PET-OMat-S (machine-learned potential) run on Ag3Sn (Fm-3m) finished: atomic volume = 19.7 Å³ per atom; vs lab value: Ag3Sn (Pmmn): volume = 18.49 Å³/atom (diffraction)